{"compound": "quartz-type germanium dioxide", "system": "+2.4% biaxial strain in the (0001) plane, other dimensions held", "measured": "unstrained GeO2 (hexagonal, quartz type, P3121): band gap = 6.6 eV", "method": "WC", "calculated electronic band gap [eV]": 3.1}
{"compound": "AlN₂Sc", "space_group": "P3m1", "system": "+1.5% uniaxial strain along [0001]", "method": "GW (G0W0@PBE)", "calculated electronic band gap [eV]": 4.2}
{"compound": "HfPtS₂Se₂", "space_group": "P3m1", "method": "PBE0@PBE", "calculated electronic band gap [eV]": 1.8}
{"compound": "orthorhombic lithium magnesium nitride", "measured": "LiMgN (alloy, Fm-3m): band gap = 3.2 eV (photoacoustic spectroscopy)", "method": "DFT (PBEsol)", "calculated electronic band gap [eV]": 2.3}
{"compound": "HfNbNO3", "space_group": "P21", "method": "SCAN", "calculated electronic band gap [eV]": 2.9}
{"compound": "rocksalt thallium chloride", "space_group": "Fm3̄m", "measured": "TlCl (Pm-3m): band gap = 3.2 eV (single crystal, luminescence excitation spectra)", "method": "r2SCAN meta-GGA", "calculated electronic band gap [eV]": 2.7}
{"compound": "SiSn", "space_group": "P63mc", "system": "-1% uniaxial strain along [1-100]", "method": "B3PW91", "calculated electronic band gap [eV]": 1.2}
{"compound": "HfZrO₄ (HZO)", "space_group": "P2₁", "system": "-1.2% biaxial strain in the (001) plane", "method": "PBE0@PBE", "calculated electronic band gap [eV]": 6.4}
{"compound": "Zn5S2Se3", "space_group": "I-4m2", "system": "+1.5% biaxial strain in the (100) plane", "measured": "ZnS0.4Se0.6 (alloy, F-43m): band gap = 2.83 eV (film, optical transmittance)", "method": "HSE06 hybrid DFT", "calculated electronic band gap [eV]": 2.4}
{"compound": "BaCdSe₂", "space_group": "R3̄m", "system": "at 6 GPa", "method": "HSE06@PBE", "calculated electronic band gap [eV]": 2.3}
{"compound": "SeTeZn₂", "space_group": "P3m1", "system": "+4.5% shear strain between [11-20] and [1-100]", "measured": "unstrained ZnSe0.5Te0.5 (alloy, F-43m): band gap = 2.12 eV", "method": "HSE06@PBE", "calculated electronic band gap [eV]": 1.1}
{"compound": "Pd₅PtSi₃", "space_group": "Amm2", "system": "+0.75% uniaxial strain along [001]", "method": "DFT (PBE)", "calculated electronic band gap [eV]": 0.0}
{"compound": "WMoSe4", "space_group": "C2/m", "system": "-4.5% uniaxial strain along [010], other dimensions held", "measured": "Mo0.5W0.5Se2 (monolayer, P63/mmc): optical gap = 1.57 eV (monolayer, 300 K, photoluminescence)", "method": "PBE+D3(BJ)", "calculated electronic band gap [eV]": 0.8}
{"compound": "rock-salt PbTe", "space_group": "Fm-3m", "system": "+0.5% uniaxial strain along [001]", "measured": "unstrained PbTe (Fm-3m): band gap = 0.31 eV (direct)", "method": "HSE03", "calculated electronic band gap [eV]": 1.1}
{"compound": "monoclinic GaInO₃", "measured": "band gap = 3.3 eV (β-Ga2O3 type, approximate)", "method": "HSE06@PBE", "calculated electronic band gap [eV]": 3.4}
{"compound": "NbW₄", "space_group": "R3̄m", "method": "LAK", "calculated electronic band gap [eV]": 0.0}
{"compound": "Heusler Co₂MnSi", "space_group": "Fm3̄m", "system": "at 5 GPa", "measured": "Co2MnSi (full-Heusler, Fm-3m) at ambient pressure: band gap = 0 eV (metallic, no gap)", "method": "DFT (PBE)", "calculated electronic band gap [eV]": 0.0}
{"compound": "B1 sodium chloride", "system": "-1.5% uniaxial strain along [111]", "measured": "unstrained NaCl (Fm-3m): band gap = 9.1 eV", "method": "DFT (PBEsol)", "calculated electronic band gap [eV]": 5.0}
{"compound": "Sc₂Se₂Te", "space_group": "R3m", "system": "-1.5% biaxial strain in the (0001) plane", "method": "HSE06 hybrid DFT", "calculated electronic band gap [eV]": 0.6}
{"compound": "Ti2Ag", "space_group": "P63/mmc", "method": "DFT-LDA", "calculated electronic band gap [eV]": 0.0}
{"compound": "rutile hafnium oxide", "measured": "HfO2 (phase not stated): band gap = 5.65 eV (indirect)", "method": "DFT (PBEsol)", "calculated electronic band gap [eV]": 4.0}
{"compound": "Ba2In2O5", "space_group": "Ima2", "measured": "optical gap = 2.94 eV (at an unstated temperature, by diffuse reflectance spectroscopy, on a polycrystal)", "method": "r2SCAN meta-GGA", "calculated electronic band gap [eV]": 1.3}
{"compound": "SSn₂Te", "space_group": "Cm", "system": "-2% uniaxial strain along [100]", "method": "PW91", "calculated electronic band gap [eV]": 0.0}
{"compound": "ScAuGe", "space_group": "P63mc", "system": "at 15 GPa", "method": "DFT (PBE)", "calculated electronic band gap [eV]": 0.0}